Computed values

| formula | space group | case | method | remark | result | measured |
|---|---|---|---|---|---|---|
| YScTa2O8 | P2 | neutral Sc interstitial, 24-atom cell | LDA | doubtful | net μ_spin per cell 0.009 Bohr magnetons; max. atomic spin moment ms 0.001 Bohr magnetons | - |
| Sc2TaNbO8 | Cmmm | (010)-oriented surface, 10.4 Å film | r2SCAN+D3(BJ)-ATM | - | surface energy σ 0.8 J m-2 | - |
| Au3Cd | Pm-3m | (111) surface, 4.9 Å film | PBE | - | mean distance to the closest neighbouring atom 2.949 angstrom; separation of the closest pair of atoms 2.941 angstrom | - |
| Al2Ga2P3As | Amm2 | - | PBEsol | - | volume per atom 21 Å³ per atom | - |
| BiSbTe3 | R3m | - | PBE+D3(BJ) | - | a-axis length 4.323 angstrom; lattice constant c 29.96 angstrom; density ρ 7.332 g/cm3; mean distance to the closest neighbouring atom 3.058 angstrom; mean interlayer spacing ⟨d⟩ 9.986 angstrom | - |
| Bi2InSbTe6 | - | neutral Bi vacancy (site 1 of 2) in a sheet, 20-atom cell, from the pure elements | PBEsol | - | formation enthalpy 1.9 eV | - |
| PbTiO3 | P-1 | - | PBE0 | - | calculated largest spacing between adjacent energy levels near the Fermi level 4.463 eV; calculated E_LUMO − E_HOMO 4.463 eV | - |
| ThPd4Al8 | I4/mmm | - | optB86b-vdW | - | electronic density of states near the Fermi level (within about 0.4 eV) 0.344 states/eV per atom | - |
| Ir4SiGe3 | R3 | neutral Ir antisite on the Ge site, 32-atom cell, from the pure elements | PET-MAD-S 1.6 (machine-learned potential) | - | formation enthalpy 1.5 eV | - |
| gray As | R-3m | - | LDA | - | volume per atom 20 Å³ per atom | volume 21.33 Å³/atom (78 K, diffraction) |
| PdAu2Ag2Sb | P-4m2 | Cd-on-Ag substitution (next to 4 Au and 4 Pd), 12.5% Cd | LDA | - | electronic density of states near the Fermi level (within about 0.4 eV) 0.394 states/eV per atom | - |
| ScGaAl2P4 | P4/mmm | (110)-oriented surface, 10.3 Å film | r2SCAN | - | calculated band-gap energy 0.0 eV | - |
| TiPtSi | I-4m2 | neutral Pt antisite on the Ti site, under -0.8% of biaxial strain in the (001) plane (on the ordered crystal's own axes), 24-atom cell | PBE | doubtful: the moment doesn't fit the electron count, so bands are partly filled on this k-mesh | net μ_spin per cell 1.028 Bohr magnetons; max. atomic spin moment ms 0.224 Bohr magnetons | - |
| Hf6S6Te5Se | P31m | - | PET-OMAD-S (machine-learned potential) | doubtful: it includes the strain energy of another functional's geometry | excess enthalpy over a mechanical mixture of P-3m1 HfSSe and P-3m1 HfSTe -0.056 meV atom⁻¹ | - |
| PtCu2Al2 | C2/m | (001)-oriented surface, 8.9 Å film | PBEsol | doubtful: it includes the strain energy of another functional's geometry | surface energy σ 1.7 J m-2 | - |
| Th2CoN3 | Immm | (100)-oriented surface, 3.5 Å film | r2SCAN | doubtful: it includes the strain energy of another functional's geometry | surface energy σ 1.5 J m-2 | - |
| GaAlNP | R3m | (11-20) surface, 7.1 Å film | PBE+D3(BJ) | - | ionization potential 5.3 eV | - |
| bcc Fe | - | (001)-oriented surface, 11.2 Å film | EAM (force field) | - | surface energy σ 1.8 J m-2 | Fe (δ, Im-3m): mean surface energy 2.08 J/m² (polycrystal) |
| Mg5ZnO6 | C2/m | (100)-oriented surface, 4.5 Å film | PW91 | - | ionization potential 3.6 eV | - |
| InGa5Se6 | Cm | - | r2SCAN+D3(BJ) | - | volume per atom 25 Å³ per atom | - |
| Sb2S3 | R-3m | sheet, 3 layers | r2SCAN+D4 | - | average electron effective mass 0.16 m0 | - |
| hcp Y | - | (10-10)-oriented surface, 6.2 Å film | PBE | - | workfunction 3.2 eV | Y (hcp, P63/mmc): work function 3.1 eV (polycrystal) |
| GaAlAsBi | R3m | (11-20)-oriented surface, 10.5 Å film | LDA | - | ionization potential 4.7 eV | - |
| NiCu5 | C2/m | (100)-oriented surface, 4.1 Å film | r2SCAN | doubtful | workfunction 4.8 eV | - |
| HgZnSeTe | R3m | (11-20)-oriented surface, 6.6 Å film | r2SCAN | doubtful: it includes the strain energy of another functional's geometry | surface energy σ 0.2 J m-2 | - |
| LiAuAsCl | Pmmn | (010) surface, 14.3 Å film | PBE | doubtful: it includes the strain energy of another functional's geometry | surface energy σ 0.4 J m-2 | - |
| GeSb2SeTe3 | R3m | - | rev-vdW-DF2 | - | volume per atom 30 Å³ per atom | - |
| CoNiB | Fmmm | - | PBEsol | - | electronic density of states near the Fermi level (within about 0.4 eV) 0.942 states/eV per atom; spin polarization near EF -18.87 %; max. atomic spin moment ms 0.625 Bohr magnetons | - |
| Mo2SeTe3 | P3m1 | Bi-on-Te substitution (site 1 of 3), 1 in 12 | optB88-vdW | doubtful: it includes the strain energy of another functional's geometry | ΔE_sub 1.4 eV | - |
| monoclinic LiYO2 | - | (010)-oriented surface, 9.1 Å film | PBE | - | calculated direct gap Eg,dir 3.039 eV | - |
| CdZn4Se5 | R3m | (11-20)-oriented surface, 8.1 Å film | Stillinger-Weber (force field) | - | surface energy σ 0.9 J m-2 | - |
| Fe2CoNi | P4/mmm | - | LDA | - | softest optical mode frequency at q = 0 (negative if unstable) 163.0 cm-1 | - |